Simulation summary

Formula, Symmetry, Case, expt., Theory, Remark, Result
SbAsSe2Te, -, nanosheet, -, PBEsol, -, calculated E_g (direct) 0.978 eV
HgInGaTe4, I-4, +0.75% biaxial strain in the (001) plane, -, r2SCAN, -, lowest Γ-point phonon frequency excluding acoustic modes (imaginary reported as negative) 38.97 cm⁻¹
BC2P, P2221, -2.4% uniaxial strain along [100], -, PBE, -, longest C bond length in the first coordination shell 1.834 Å; average transverse strain 0.452 %
cubic antiperovskite Ca3GeO, Pm-3m, -, volume 21.14 Å³/atom (diffraction), revPBE+D3(BJ), -, cell volume per atom 20.3 Å^3/atom
Zn2NI, P3m1, -, -, vdW-DF-cx, doubtful: the gap is so narrow that the bands may be inverted, CBM effective mass 0.06 m₀
Sn4S6TeSe, Pm, -, -, r²SCAN+rVV10, -, calculated energy band gap 0.00 eV
In4SbAs3, P-43m, -, -, GFN1-xTB (tight binding), -, cell volume per atom 29.7 Å^3/atom
AuIn2Sn2Sb, R3m, +1.2% biaxial strain in the (0001) plane, -, PET-MAD-S 1.6 (machine-learned potential), -, cell volume per atom 27.8 Å^3/atom
HfFe2, Fd-3m, -, -, PBE, -, calculated energy band gap 0.00 eV
CsRbHfF6, P3m1, -, -, PBE, -, enthalpy of formation -3.42 eV atom⁻¹
V2SnPbH2, Pmm2, -, -, PBE, doubtful, enthalpy of formation 0.15 eV atom⁻¹
RbCuCrN2, P-4m2, -, -, PET-OMat-S (machine-learned potential), -, elastic tensor component C11 116.7 GPa; elastic tensor component C12 42.45 GPa; elastic tensor component C13 24.67 GPa; elastic tensor component C33 111.4 GPa; elastic tensor component C44 -11.94 GPa
In3GaAl2P6, P3m1, -, -, PET-OMat-S+D3(BJ) (machine-learned potential), -, polycrystalline shear modulus in the Voigt-Reuss-Hill approximation 37.34 GPa; VRH Young's modulus 95.81 GPa; elastic tensor component C11 128.7 GPa; elastic tensor component C12 47.84 GPa; elastic tensor component C13 40.24 GPa; elastic tensor component C33 148.4 GPa
Ti2Ge, Fd-3m, -, -, PBEsol, -, average DOS within approximately ±0.4 eV of the Fermi level 0.967 states/eV per atom
Ge3Si2, R-3m, +2.4% biaxial strain in the (0001) plane, -, HSEsol, -, calculated E_g (direct) 0.736 eV
AgCu3InBi, P-6m2, -, -, PBEsol, -, average DOS within approximately ±0.2 eV of the Fermi level 0.335 states/eV per atom
MnCrGa2, Fm-3m, -, -, PBEsol, -, net magnetic moment μ 1.05 μB per atom
AuGa2, Fm-3m, -, "Debye temperature 140 K (from 197Au recoil-free fraction, Mössbauer recoil-free fraction)", optB88-vdW, -, elastic tensor component C44 18.70 GPa; polycrystalline Poisson's ratio ν (Hill average) 0.399; v_L (polycrystal) 3.038 km/s; transverse sound velocity v_t of the polycrystalline aggregate 1.246 km/s; Debye temperature Θ_D from the average sound velocity 154.7 K
Ge3TiO8, Cmmm, on the lattice of Hf3TiO8, -, RPBE, -, calculated energy band gap 0.00 eV
TiSiC2, R3m, -, -, PBEsol, without LO-TO splitting, highest-frequency Γ mode without LO–TO splitting 753 cm⁻¹
Hf2Fe2In, P4/mbm, -, -, PBE, -, largest atomic spin magnetic moment 1.720 μ_B
Sn7Si5, C2, -, -, PET-MAD-S 1.6 (machine-learned potential), -, incompressibility 54 GPa
Pb2HfZrO6, P4/mmm, at 3 GPa, -, PBEsol, -, relative volume change -1.635 %
wurtzite AlSb, P63mc, "+2.4% biaxial strain in the (11-20) plane, other dimensions held", -, PBE, -, lowest Γ-point phonon frequency excluding acoustic modes (imaginary reported as negative) 51.21 cm⁻¹